DFT results

| Crystal | Space group | Method | Volume [Å³/atom] | measured |
|---|---|---|---|---|
| YbSe4Br6 | P-1 | r2SCAN+rVV10 | 29.5 | - |
| CaUGe₂O₇ | C2 | r2SCAN+U | 14.6 | - |
| CsCu₂NiBr₈ | C2/m | r2SCAN+U+rVV10 | 30.7 | - |
| Am₂Ti₂O₇ | Cmc2₁ | r²SCAN | 12.2 | - |
| Cs2HgBr4 | P21/c | r2SCAN+rVV10 | 39.2 | volume = 40.00 Å³/atom (213 K, diffraction) |
| Ti₂Fe₂IrPtAl₂ | P4̄m2 | r²SCAN | 13.6 | - |
| Sr₃CaY₃Te₈ | R3̄m | r2SCAN+rVV10 | 34.4 | - |
| Ti₅Ir₆In | Cmmm | r²SCAN | 15.2 | - |